{"formula": "Y₃Ag₄InS₈", "sg": "C2/m", "xc": "PBEsol", "unit-cell edge length a [Å]": 13.84, "unit-cell edge length b [Å]": 7.966, "cell parameter along the c axis [Å]": 8.810, "ρ [g/cm3]": 4.343, "mean distance to the closest neighbouring atom [Å]": 2.405, "interaxial angle β in the conventional cell [degrees]": 122.6}
{"formula": "Zn₂SnSiAs₄", "sg": "I4̄2m", "case": "+1.6% equibiaxial strain in (001)", "xc": "mBJ", "calculated band gap [eV]": 0.56}
{"formula": "MgLa3Y2", "sg": "P4/mmm", "xc": "vdW-DF2", "remark": "without LO-TO splitting", "top zone-centre optical mode [1/cm]": 182}
{"formula": "Sr₂CuN₂", "sg": "I4/mmm", "xc": "PBEsol", "remark": "without LO-TO splitting", "top zone-centre optical mode [1/cm]": 668}
{"formula": "AlB3N4", "sg": "P-43m", "case": "+3% uniaxial strain along [111]", "xc": "LDA", "calculated lowest direct band-gap energy E_dir [eV]": 3.353}
{"formula": "GaAl4As4Sb", "sg": "I-4m2", "xc": "r2SCAN", "cell volume per atom [A^3/atom]": 24.1}
{"formula": "V₆CuAg₃", "sg": "Amm2", "xc": "PBEsol", "density of electronic states g(E) within roughly 0.4 eV on either side of the Fermi level [states/eV per atom]": 0.824, "polycrystalline shear modulus in the Voigt-Reuss-Hill approximation [GPa]": 52.21, "Young's modulus E in the Hill approximation [GPa]": 141.6, "highest Gamma-point phonon wavenumber of the calculated cell [1/cm]": 309.2, "enthalpy of mixing ΔH_mix from the I4/mmm end members V₃Ag₂ and V₃Cu₂ [meV atom⁻¹]": 29.99, "Poisson's ratio (Voigt–Reuss–Hill average)": 0.356}
{"formula": "D022 VPd₃", "xc": "HSE06", "lowest q = 0 optical phonon frequency ν_opt (minus sign if imaginary) [1/cm]": 141.4}
{"formula": "In₂SeMoO₈", "sg": "Cmmm", "xc": "HISS", "calculated band gap [eV]": 2.71}
{"formula": "Ba₃SSe₂", "sg": "P3̄m1", "xc": "PET-MAD-S 1.6 (machine-learned potential)", "formation energy [eV/atom]": -2.44}
{"formula": "Pb₂SnI₆", "sg": "R3̄m", "xc": "LDA", "cell volume per atom [A^3/atom]": 38.8}
{"formula": "Sr₄AuGa", "sg": "P4/mmm", "xc": "r2SCAN+SOC", "formation energy [eV/atom]": -0.43}
{"formula": "Sr2Cu2ZnO2Se2", "sg": "I4/mmm", "xc": "LDA", "cell volume per atom [A^3/atom]": 15.8}
{"formula": "Cu2ZrCl6", "sg": "R-3", "xc": "rVV10", "calculated lowest direct band-gap energy E_dir [eV]": 1.583}
{"formula": "Ga₄InSb₅", "sg": "Imm2", "xc": "r2SCAN", "remark": "without LO-TO splitting", "top zone-centre optical mode [1/cm]": 219}
{"formula": "TlCdRhI₆", "sg": "P312", "xc": "r2SCAN+D3(BJ)-ATM+SOC", "formation energy [eV/atom]": -0.72}
{"formula": "FeRhCoSi", "sg": "F4̄3m", "xc": "HSE12s", "calculated band gap [eV]": 0.00}
{"formula": "RhPdZnIn", "sg": "Cmm2", "xc": "r2SCAN+SOC", "cell volume per atom [A^3/atom]": 15.2}
{"formula": "Ti₂Ta₃", "sg": "C2/m", "xc": "SevenNet-0 (machine-learned potential)", "lowest q = 0 optical phonon frequency ν_opt (minus sign if imaginary) [1/cm]": 54.46}
{"formula": "BaTiAs₂O₈", "sg": "P3̄", "xc": "PBEsol", "remark": "without LO-TO splitting", "top zone-centre optical mode [1/cm]": 915}
{"formula": "chalcopyrite beryllium silicon nitride", "xc": "TPSS", "cell volume per atom [A^3/atom]": 8.4, "measured": "BeSiN2 (Pna21): volume = 8.36 Å³/atom (diffraction)"}
{"formula": "Ba2ZnO3", "sg": "Immm", "xc": "GW (G₀W₀@r2SCAN)", "calculated lowest direct band-gap energy E_dir [eV]": 3.550}
{"formula": "Pb₃PO₄F₃", "sg": "P1", "xc": "DSH", "calculated lowest direct band-gap energy E_dir [eV]": 6.875}
{"formula": "Zr₂Mo₃Ir", "sg": "R3̄m", "xc": "mBEEF", "formation energy [eV/atom]": -0.36}